First-principles data

We ran r2SCAN+U on alpha-sodium trioxovanadate(V) and found that its shear modulus of elasticity is 21 GPa and its E is 52 GPa.

When trigonal Nb$_5$W$_4$ (space group P$\bar{3}$m1, trigonal) is calculated with r²SCAN, the atomic volume is 16.9 Å3/atom.

We ran r²SCAN on tetragonal Mg$_2$SeS (space group I$\bar{4}$2d, tetragonal) and found that its shallow-donor binding energy in the hydrogenic effective-mass approximation is 89.4 meV, its hydrogenic donor radius is 12.5 Å and its static relative permittivity ε$_r$ screening a point charge is 6.5.

We ran r²SCAN on the rhombohedral Ti$_{11}$OsB$_{24}$ (01$\bar{1}$2) surface (space group R$\bar{3}$m, rhombohedral) and found that its vacuum work function is 3.88 eV.

When orthorhombic Ac$_2$Ir (space group Pnma, orthorhombic) is calculated with r²SCAN, the ΔE$_f$ is -0.66 eV/atom.

We ran r2SCAN+rVV10 on monoclinic Ba$_2$Hf$_3$S$_8$ (space group C2/m, monoclinic) and found that its static relative permittivity ε$_r$ screening a point charge is 16.8.

In the lab, C5H7ON3S·3H2O (P-1) shows a volume of 9.61 Å³/atom (293 K, diffraction). We ran r2SCAN+rVV10 on triclinic C$_5$H$_7$ON$_3$S·3H$_2$O (space group P$\bar{1}$, triclinic) and found that its atomic volume is 8.8 Å3/atom.

We ran DD-RSH-CAM on orthorhombic Be$_{36}$(CPN)(CN$_2$)$_{35}$ (space group Fmm2, orthorhombic) and found that its calculated E$_g$ is 5.32 eV.